First-principles data

1. CrSSe (space group P3m1, #156), -4.5% biaxial strain in the (0001) plane, other dimensions held: DFT (LDA) magnetic moment 0.67 μB/atom
2. IrMoO4 (space group Cmmm), at 15 GPa: DFT-PBE (remark: not the ground state) magnetic moment 0.16 μB/atom
3. Cs2KCoO3 (space group P21/c, #14): DFT (r2SCAN) magnetic moment 0.00 μB/atom
4. CrTaC2 (space group R-3m, #166), spins alternating (0001) planes: DFT-PBEsol magnetic moment 0.00 μB/atom
5. MnAl2Te4 (space group Fmm2, #42): DFT-PBEsol magnetic moment 0.00 μB/atom
6. CoNiCu (space group Imm2), +1.5% biaxial strain in the (100) plane: DFT-PBEsol magnetic moment 0.75 μB/atom
7. Cs2Li3FeO4 (space group Ibam, #72): DFT (r2SCAN) magnetic moment 0.50 μB/atom
8. rock-salt VO (space group Fm-3m): AM05 magnetic moment 0.00 μB/atom
9. Cr3Co3Bi2 (space group P-6m2): DFT-PBE magnetic moment 0.37 μB/atom
10. Ni3Al2 (space group P4/mmm, #123), +2.25% biaxial strain in the (001) plane, other dimensions held: DFT-PBE magnetic moment 0.02 μB/atom
11. Ba2OsInO6 (space group Fm-3m): DFT (LDA) (remark: not the ground state) magnetic moment 0.26 μB/atom
12. LaVZn2 (space group P4/mmm, #123): RPBE (remark: not the ground state) magnetic moment 0.48 μB/atom
13. MnIrGa2 (space group P4/mmm, #123): BLYP magnetic moment 0.57 μB/atom
14. FePtNi2 (space group Cmmm): WC magnetic moment 1.13 μB/atom
15. MoSn3S8 (space group R-3m, #166), -1.2% biaxial strain in the (11-20) plane: DFT-PBE magnetic moment 0.16 μB/atom
16. NdFeO3 (space group Pm-3m), at 20 GPa: DFT-PBE (remark: not the ground state; doubtful) magnetic moment 0.13 μB/atom
17. Ti2Co3Ag (space group R-3m, #166): revTPSS (remark: doubtful) magnetic moment 0.43 μB/atom
18. Fe3Co2Pt (space group P-3m1, #164): optB86b-vdW magnetic moment 2.01 μB/atom
19. LiCdCrF6 (space group P-31c, #163): DFT (r2SCAN) magnetic moment 0.33 μB/atom
20. Co (space group Fm-3m): vdW-DF-cx magnetic moment 1.60 μB/atom [observed: saturation moment per atom = 1.7 μB (fcc, approximate value)]
21. Nb2WVO8 (space group Cmm2, #35), -1.5% biaxial strain in the (001) plane: LAK magnetic moment 0.24 μB/atom
22. GdRu2Si2 (space group I4/mmm): DFT (r2SCAN) magnetic moment 1.44 μB/atom [observed: saturation moment per atom = 1.4 μB (ThCr2Si2-type tetragonal, forced ferromagnetic, single crystal, 5 K, magnetization)]
23. FeCo6Pt7 (space group P4/mmm, #123), at 10 GPa: WC magnetic moment 1.19 μB/atom
24. NiAs-type CrTe, +2% uniaxial strain along [11-20]: DFT-PBEsol magnetic moment 1.70 μB/atom [observed: unstrained CrTe (P63/mmc): saturation moment per atom = 1.25 μB (0 K)]